Simulation summary

Q: What does DFT (PBE) give for the (110) surface of TiTaRu2 (Fm-3m) (6.6 Å film)?
A: The electron work function is 4.55 eV.

Q: What does r2SCAN meta-GGA give for the (110) surface plane of Al2 Pt1 Rh1 (#123) (11.0 Å film)?
A: The electron work function is 4.88 eV.

Task: estimate the DFT (PBE) result for the (001) surface plane of Ge3 Nb1 Si3 Ta2 (#5) (20.1 Å film).
Answer: electron work function 4.30 eV

Task: estimate the DFT (PBE) result for the (100) surface plane of As1 Co1 P1 (#4) (10.4 Å film).
Answer: electron work function 4.94 eV

Task: estimate the PBE+D3(BJ) result for a nanosheet of S2 Se2 Sn1 Zr1 (#10) (1 layer) (remark: doubtful).
Answer: electron work function 6.15 eV

Q: What does DFT (PBEsol) give for the (100) surface plane of ThCr2Si2-type ScCo₂Si₂ (5.6 Å film)?
A: The electron work function is 4.53 eV.

Task: estimate the DFT (PBE) result for the (100) surface of rutile MoO2 (P42/mnm) (4.7 Å film).
Answer: electron work function 4.41 eV
Experimentally, MoO2 (monoclinic distorted rutile, P21/c) has a work function of 5.15 eV (VLEED).

Task: estimate the DFT (PBEsol) result for the (100) surface of Ge2SiC (Pmn21) (4.6 Å film).
Answer: electron work function 4.86 eV